- tetragonal AlRu2Ta (space group P4/mmm): PET-MAD-S 1.6 (machine-learned potential) V/N 15 Å^3/atom
- monoclinic SSeSn (space group Cm): PET-MAD-S 1.6+D3(BJ) (machine-learned potential) V/N 24 Å^3/atom
- YSc3In2P5N (space group C2/m): MACE-MPA-0 (machine-learned potential) V/N 19 Å^3/atom
- monoclinic AlB6InN8 (space group Cm): PET-OMat-S (machine-learned potential) V/N 8 Å^3/atom
- Cs2MgZnF6 (space group Fm-3m): DFT-PBEsol V/N 15 Å^3/atom
- orthorhombic CdClCs2F3 (space group Immm): SevenNet-l3i5 (machine-learned potential) V/N 26 Å^3/atom
- hexagonal Cr3N8Ta4W (space group P-6m2): DFT-PBEsol V/N 10 Å^3/atom
- InGaPAs (space group Cm): DFT-PBE V/N 25 Å^3/atom
- Ga2PSb (space group Pmn21): MACE-MPA-0+D3(BJ) (machine-learned potential) V/N 24 Å^3/atom
- cubic Au4Cs3Rb (space group Im-3m): PET-MAD-S 1.6 (machine-learned potential) V/N 37 Å^3/atom
- orthorhombic lanthanum orthoantimonate (space group Pbcn): MACE-MPA-0 (machine-learned potential) V/N 15 Å^3/atom
- monoclinic antimony oxysulfide (space group C2/m): PET-OMAD-S+D3(BJ) (machine-learned potential) V/N 20 Å^3/atom [experimental value: Sb2OS2 (P-1): volume 22.01 Å³/atom (diffraction)]
- CsBiO3 (space group Pm-3m): PBE+D3(BJ) V/N 17 Å^3/atom
- rocksalt silver bromide (space group Fm-3m): PET-OMAD-S (machine-learned potential) V/N 23 Å^3/atom [experimental value: volume 24.07 Å³/atom (diffraction)]
- monoclinic lithium sodium carbonate (space group C2/m): DFT-PBE V/N 11 Å^3/atom [experimental value: NaLiCO3 (P1): volume 10.78 Å³/atom (295 K, diffraction)]
- Sn3PbO4 (space group I4mm): r²SCAN+rVV10 V/N 18 Å^3/atom
- tetragonal OS5W2 (space group I4/mmm): DFT-PBEsol V/N 23 Å^3/atom
- Ga2AlAs3 (space group Cmc21): PET-OMAD-S (machine-learned potential) V/N 23 Å^3/atom
- Zr3CN2 (space group Immm): PET-OMAD-S (machine-learned potential) V/N 12 Å^3/atom
- Na4TaNb3O12 (space group Im-3m): SevenNet-0 (machine-learned potential) V/N 13 Å^3/atom
- trigonal MgO2Zn (space group P3m1): DFT-PBE V/N 12 Å^3/atom
- trigonal AlMoSi (space group P3212): DFT-PBEsol V/N 14 Å^3/atom
- orthorhombic Ni5Pt (space group Pmmm): PET-OMat-S (machine-learned potential) V/N 12 Å^3/atom
- GaAlSbAs (space group Cm): DFT-PBE V/N 27 Å^3/atom